| Compound | Space group | Method | Atomic volume [A^3/atom] | lab value |
|---|---|---|---|---|
| La4O4Se3 | Amm2 | HSE06 hybrid DFT | 21.0 | volume 21.19 Å³/atom (diffraction) |
| Li2ZnSi | P63/mmc | DFT (PBE) | 15.8 | Li2ZnSi (P-3m1): volume 16.06 Å³/atom (diffraction) |
| Cs2BaCl4 | I-42d | r²SCAN+rVV10 | 33.5 | - |
| CsGaSn2S6 | P1 | r2SCAN meta-GGA | 28.3 | - |
| Na2MnWO6 | Fm-3m | r2SCAN meta-GGA | 10.7 | - |
| Ba2SnI6 | P-3m1 | r²SCAN+rVV10 | 47.5 | - |
| CsTlO2 | P63/mmc | r²SCAN+rVV10 | 17.9 | - |
| Na3SbTe4 | P-43m | DFT (PBE) | 57.4 | - |